{"formula": "Mo2Al", "sg": "P-3m1", "xc": "SevenNet-l3i5 (machine-learned potential)", "formation energy per atom [eV/atom]": -0.08}
{"formula": "Fe4Cu5", "sg": "I4/mmm", "xc": "HSE", "remark": "doubtful: it relaxed to a cell whose proportions differ from the given one's by over 8%", "formation energy per atom [eV/atom]": 0.09}
{"formula": "ZnY2ScN", "sg": "P4/mmm", "xc": "PET-OMAD-S (machine-learned potential)", "formation energy per atom [eV/atom]": -0.95}
{"formula": "MoGa3", "sg": "Pm-3m", "xc": "PET-OMat-S (machine-learned potential)", "formation energy per atom [eV/atom]": 0.14}
{"formula": "CsBe4As3", "sg": "P4/mmm", "xc": "GGA-PBEsol", "formation energy per atom [eV/atom]": -0.25}
{"formula": "PbZrO3", "sg": "R-3", "xc": "GGA-PBEsol", "formation energy per atom [eV/atom]": -2.49}
{"formula": "Sr2Fe2OS2Cl2", "sg": "I4/mmm", "xc": "r²SCAN", "formation energy per atom [eV/atom]": -1.72}
{"formula": "AgCu", "sg": "Amm2", "xc": "HSE", "formation energy per atom [eV/atom]": 0.33}
{"formula": "Hf2NbIn", "sg": "P4/mmm", "xc": "MACE-MPA-0 (machine-learned potential)", "formation energy per atom [eV/atom]": -0.15}
{"formula": "MgLa2HfO6", "sg": "R-3", "xc": "WC", "remark": "doubtful: it includes the strain energy of another functional's geometry", "formation energy per atom [eV/atom]": -3.48}
{"formula": "SrMgAu2In2", "sg": "P-3m1", "xc": "SevenNet-0 (machine-learned potential)", "formation energy per atom [eV/atom]": -0.52}
{"formula": "VPtGa", "sg": "P63/mmc", "xc": "PET-OMat-S (machine-learned potential)", "remark": "not the ground state", "formation energy per atom [eV/atom]": -0.48}
{"formula": "Sr2CN2BrI", "sg": "Cm", "xc": "LDA", "remark": "doubtful: it includes the strain energy of another functional's geometry", "formation energy per atom [eV/atom]": -1.57}
{"formula": "Ag2Cu", "sg": "P4/mmm", "xc": "MACE-MPA-0 (machine-learned potential)", "formation energy per atom [eV/atom]": 0.07}
{"formula": "Na2HfTeO6", "sg": "R-3", "xc": "TPSS", "remark": "doubtful: it includes the strain energy of another functional's geometry", "formation energy per atom [eV/atom]": -2.11}
{"formula": "TiNbRu3Ga", "sg": "Amm2", "xc": "HSE", "formation energy per atom [eV/atom]": -0.78}
{"formula": "TaAl2", "sg": "P4/nmm", "xc": "GGA-PBEsol", "formation energy per atom [eV/atom]": 0.30}
{"formula": "LiYTe2", "sg": "I41/amd", "xc": "AM05", "formation energy per atom [eV/atom]": -1.31}
{"formula": "Ba3W2O9", "sg": "R-3m", "xc": "HSE", "formation energy per atom [eV/atom]": -2.70}
{"formula": "ordered PbS0.5Se0.5", "sg": "I41/amd", "xc": "BEEF-vdW", "formation energy per atom [eV/atom]": -0.61}
{"formula": "ordered In0.5Ga0.5Sb0.75As0.25", "sg": "P3m1", "xc": "optB86b-vdW", "formation energy per atom [eV/atom]": -0.06}
{"formula": "Sn2CrMoS8", "sg": "P3m1", "xc": "rVV10", "remark": "not the ground state", "formation energy per atom [eV/atom]": -0.41}
{"formula": "RuCoNiAl3", "sg": "P4mm", "xc": "GGA-PBEsol", "formation energy per atom [eV/atom]": -0.65}
{"formula": "ordered Si2.5Ge0.5C2", "sg": "I-4m2", "xc": "MS-B86bl", "formation energy per atom [eV/atom]": 0.01}
{"formula": "wolframite-type GaTaO4", "xc": "r²SCAN", "formation energy per atom [eV/atom]": -2.69}
{"formula": "LiTaOsSn", "sg": "F-43m", "xc": "MS0", "formation energy per atom [eV/atom]": -0.34}
{"formula": "RbCdCl3", "sg": "P63/mmc", "experiment": "RbCdCl3 (Pnma): formation enthalpy -856.3 kJ/mol (by solution calorimetry)", "xc": "r²SCAN", "formation energy per atom [eV/atom]": -1.74}
{"formula": "YPd4Ag", "sg": "F-43m", "xc": "WC", "formation energy per atom [eV/atom]": -0.54}
{"formula": "CaCdBi2S4Br2", "sg": "C2/m", "xc": "GGA-PBEsol", "formation energy per atom [eV/atom]": -0.99}
{"formula": "Na2N3I", "sg": "P4/mbm", "xc": "SevenNet-l3i5 (machine-learned potential)", "formation energy per atom [eV/atom]": -0.49}
{"formula": "MgMnO2", "sg": "P4/mmm", "xc": "r²SCAN", "remark": "not the ground state", "formation energy per atom [eV/atom]": -2.37}
{"formula": "CsAgF5", "sg": "C2/m", "xc": "r²SCAN", "formation energy per atom [eV/atom]": -1.70}